First-principles data

In experiments on RbF (Fm-3m), the band gap is 10.3 eV. rock-salt RbF [Fm-3m] was studied in HSEsol+SOC, where its theoretical band gap equals 7.58 eV.
Within GGA-PBE, B2CoNi [Amm2] is found to have a unit-cell edge length a of 2.989 angstrom, a unit-cell edge length b of 2.922 angstrom, a unit-cell parameter c of 7.270 angstrom, a density of 7.283 g/cm^3 and a ⟨d_NN⟩ of 1.944 angstrom.
Within MACE-MPA-0 (machine-learned potential), CGe4Si5 [Imm2] (+0.5% (001) biaxial strain) is found to have a frequency of the lowest Γ-point optical mode (negative values denote imaginary frequencies) of 73.31 cm^-1.
Within LDA, Sr2HfRuO6 [I4/m] (remark: doubtful) is found to have a max. atomic spin moment m_s of 1.343 μ_B.